DFT results

Calculations on 4H-zinc sulfide with GGA-PBEsol yield an a-axis lattice constant of 3.786 Å, a length of lattice vector c of 12.40 Å, a density ρ of 4.205 g/cm³, a mean nearest-neighbour (NN) spacing of 2.320 Å and an average nearest-neighbor distance around Zn (CN = 4) of 2.321 Å. Experimentally, it has a = 3.814, c = 12.46 Å (4H). Experimentally, ZnS (phase not stated) has a density of 4.09 g/cm³ (300 K).
With r²SCAN, we obtain for Na substituting for Sc in Sc6WO12 [R-3] (8.33% Na) an a-axis lattice constant of 9.288 Å, a length of lattice vector c of 8.796 Å, a mean distance between the dopant and its 6 nearest neighbours of 2.310 Å and a relative variation of the volume per atom of 0.685 %.
Calculations on CNTi2W2 [I-4m2] with r²SCAN yield an a-axis lattice constant of 4.226 Å, a length of lattice vector c of 8.347 Å, a density ρ of 10.90 g/cm³, a mean nearest-neighbour (NN) spacing of 2.067 Å and a min. internuclear distance of 2.021 Å.
Calculations on BaH4O8P2 [Pccn] with r²SCAN yield an a-axis lattice constant of 7.803 Å, a cell parameter along the b axis of 10.31 Å and a length of lattice vector c of 8.570 Å.
With r²SCAN, we obtain for F at the O position (F_O) (site 2 of 2) in AuLa2LiO2Te2 [P-4m2] (1 out of 8) an a-axis lattice constant of 4.219 Å, a length of lattice vector c of 9.810 Å, a mean distance between the dopant and its 4 nearest neighbours of 2.527 Å and a relative variation of the volume per atom of 0.247 %.
Calculations on I at the Te position (I_Te) in AuSbTe2 [Cmmm] (1 out of 16) with r²SCAN yield an a-axis lattice constant of 6.024 Å, a cell parameter along the b axis of 8.487 Å, a length of lattice vector c of 4.288 Å, a mean distance between the dopant and its 6 nearest neighbours of 3.097 Å and a relative variation of the volume per atom of 1.261 %.
With HSE06, we obtain for F at the N position (F_N) (site 2 of 2) in β-NaFeO2-type magnesium silicon nitride (1 out of 16) an a-axis lattice constant of 5.250 Å, a cell parameter along the b axis of 6.472 Å, a length of lattice vector c of 5.045 Å, a mean distance between the dopant and its 2 nearest neighbours of 1.874 Å and a relative variation of the volume per atom of 1.303 %.
Calculations on P at the Se position (P_Se) (site 6 of 7) in ordered Hf0.6Zr0.4Se1.4Te0.6 [P3m1] (1 out of 21) with r2SCAN+D3(BJ) yield an a-axis lattice constant of 3.812 Å, a length of lattice vector c of 32.00 Å, a mean distance between the dopant and its 3 nearest neighbours of 2.505 Å and a relative variation of the volume per atom of -0.498 %.
With r²SCAN, we obtain for In substituting for Zn (site 2 of 2) in MgZnO2 [C222] (1 in 12) an a-axis lattice constant of 4.557 Å, a cell parameter along the b axis of 13.82 Å, a length of lattice vector c of 4.585 Å, a mean distance between the dopant and its 4 nearest neighbours of 2.096 Å and a relative variation of the volume per atom of 1.895 %.
With r²SCAN, we obtain for Hf substituting for Zr in beta-ZrSi [Cmcm] (1 in 12) an a-axis lattice constant of 3.764 Å, a cell parameter along the b axis of 9.932 Å, a length of lattice vector c of 3.757 Å, a mean distance between the dopant and its 7 nearest neighbours of 2.781 Å and a relative variation of the volume per atom of -0.356 %.
With r²SCAN, we obtain for S at the Se position (S_Se) (next to 3 Mg and 3 Pb) in magnesium lead selenide MgPbSe2 [C2/m] (1 out of 16) an a-axis lattice constant of 13.60 Å, a cell parameter along the b axis of 4.102 Å, a length of lattice vector c of 7.312 Å, a mean distance between the dopant and its 6 nearest neighbours of 2.818 Å and a relative variation of the volume per atom of -0.202 %.
With HSE06, we obtain for the strontium copper oxide SrCu2O2 [I41/amd] an a-axis lattice constant of 5.498 Å, a length of lattice vector c of 9.834 Å, a density ρ of 5.513 g/cm³, a mean nearest-neighbour (NN) spacing of 1.968 Å and an average nearest-neighbor distance around Sr (CN = 6) of 2.651 Å. In the lab, it shows a = 5.48 Å (single crystal, X-ray diffraction) and a density of 5.51 g/cm³ (single crystal, direct density measurement).
Calculations on Zr substituting for Ni in Ni [Fm-3m] (1 in 27) with GGA-PBEsol yield an a-axis lattice constant of 3.500 Å, a mean distance between the dopant and its 12 nearest neighbours of 2.522 Å and a relative variation of the volume per atom of 3.256 %.
Calculations on the vanadium rhodium silicide V5RhSi2 [P-4m2] with r²SCAN yield an a-axis lattice constant of 4.643 Å and a length of lattice vector c of 4.729 Å.
With r²SCAN, we obtain for BaZnGa intermetallic [Pnma] an a-axis lattice constant of 8.188 Å, a cell parameter along the b axis of 4.965 Å and a length of lattice vector c of 7.561 Å.
With r2SCAN+D3(BJ), we obtain for HfZr3Se4Te4 [Cm] an a-axis lattice constant of 27.02 Å, a cell parameter along the b axis of 3.878 Å, a length of lattice vector c of 6.695 Å and a lattice angle β of the conventional cell of 104.1 degrees.
Calculations on Sb substituting for S (site 2 of 5) in Hf2Sn2S5Se3 [Pm] (1 in 10) with r2SCAN+D3(BJ) yield an a-axis lattice constant of 6.371 Å, a cell parameter along the b axis of 3.711 Å, a length of lattice vector c of 12.47 Å, a mean distance between the dopant and its 3 nearest neighbours of 2.936 Å and a relative variation of the volume per atom of 1.895 %.
With HSE06, we obtain for zinc nitride fluoride [Fddd] an a-axis lattice constant of 5.872 Å, a cell parameter along the b axis of 5.871 Å, a length of lattice vector c of 10.41 Å, a density ρ of 6.060 g/cm³, a mean nearest-neighbour (NN) spacing of 2.120 Å and an average nearest-neighbor distance around F (CN = 4) of 2.133 Å.
Calculations on Zr at the Ru position (Zr_Ru) in rutile-type ruthenium dioxide (25% Zr doping) with r²SCAN yield an a-axis lattice constant of 4.622 Å, a length of lattice vector c of 3.100 Å, a mean distance between the dopant and its 6 nearest neighbours of 2.084 Å and a relative variation of the volume per atom of 6.212 %.
With GGA-PBEsol, we obtain for a (110) film of PdAuIn2 (about 12 Å thick) an a-axis lattice constant of 4.693 Å, a cell parameter along the b axis of 6.638 Å, a mean nearest-neighbour (NN) spacing of 2.809 Å and a vertical distance between the top and bottom atoms of 9.846 Å.
With HSE06, we obtain for strontium pyrotantalate [C2/m] an a-axis lattice constant of 6.790 Å, a cell parameter along the b axis of 10.35 Å and a length of lattice vector c of 5.701 Å.
Calculations on Zr substituting for V in paramontroseite VO2 [Pnma] (1 in 8) with r²SCAN yield an a-axis lattice constant of 9.421 Å, a cell parameter along the b axis of 2.938 Å, a length of lattice vector c of 4.862 Å, a mean distance between the dopant and its 6 nearest neighbours of 2.076 Å and a relative variation of the volume per atom of 6.304 %.
Calculations on Cd at the Al position (Cd_Al) in scandium rhodium aluminum silicide Sc3RhAl3Si2 [P-62m] (1 out of 9) with r²SCAN yield an a-axis lattice constant of 6.625 Å, a length of lattice vector c of 4.073 Å, a mean distance between the dopant and its 12 nearest neighbours of 2.915 Å and a relative variation of the volume per atom of 1.224 %.
Calculations on Ge substituting for Sb in MgNi2Sb [Fm-3m] (1 in 8) with r²SCAN yield an a-axis lattice constant of 6.080 Å, a mean distance between the dopant and its 8 nearest neighbours of 2.511 Å and a relative variation of the volume per atom of -1.494 %.
Calculations on In5AsSb4 [C2/m] with GGA-PBEsol yield an a-axis lattice constant of 7.240 Å, a cell parameter along the b axis of 4.180 Å and a length of lattice vector c of 17.66 Å.
Calculations on TiNb3B4 [Pmm2] with r²SCAN yield an a-axis lattice constant of 3.138 Å, a cell parameter along the b axis of 3.281 Å and a length of lattice vector c of 8.705 Å.
Calculations on the scandium aluminum nitride ScAl2N3 [P3m1] with r²SCAN yield an a-axis lattice constant of 3.233 Å and a length of lattice vector c of 15.50 Å.
With r²SCAN, we obtain for AlC2Zr3 MAX phase an a-axis lattice constant of 3.335 Å and a length of lattice vector c of 19.93 Å. As measured, AlC2Zr3 (P63/mmc) has a = 3.329, c = 20.011 Å (312 MAX phase, ceramic, XRD).
With r²SCAN, we obtain for N at the S position (N_S) (site 2 of 3) in a sheet of ordered SnS1.5Te0.5 (1 out of 18) an a-axis lattice constant of 3.723 Å, a cell parameter along the b axis of 6.515 Å, a vertical distance between the top and bottom atoms of 3.501 Å, a mean distance between the dopant and its 3 nearest neighbours of 2.105 Å and a change in the in-plane area per atom of -2.185 %.
Calculations on Be2Re [P63/mmc] with GGA-PBEsol yield an a-axis lattice constant of 4.345 Å, a length of lattice vector c of 7.091 Å, a density ρ of 11.70 g/cm³, a mean nearest-neighbour (NN) spacing of 2.281 Å and a min. internuclear distance of 2.145 Å. In experiments on it, a = 4.354, c = 7.101 Å (MgZn2 type) and the density is 11.632 g/cm³ (X-ray density).
Calculations on Y6Cu2Zn3Ag [I4mm] with r²SCAN (remark: doubtful: the k-mesh, or the interpolation on it, may be too coarse) yield an a-axis lattice constant of 4.989 Å and a length of lattice vector c of 21.42 Å.
Calculations on FeMn6Pd intermetallic [Pmm2] with GGA-PBEsol yield an a-axis lattice constant of 2.505 Å, a cell parameter along the b axis of 7.997 Å, a length of lattice vector c of 4.325 Å, a density ρ of 9.426 g/cm³, a mean nearest-neighbour (NN) spacing of 2.418 Å and an average nearest-neighbor distance around Fe (CN = 12) of 2.498 Å.